Calculated properties

Task: estimate the DFT-r2SCAN result for MgAl₂S₄ (space group R3̄m, rhombohedral).
Answer: volume 21.1 Å³/atom
In the lab, MgAl2S4 (Pnma) shows a volume of 19.10 Å³/atom (diffraction).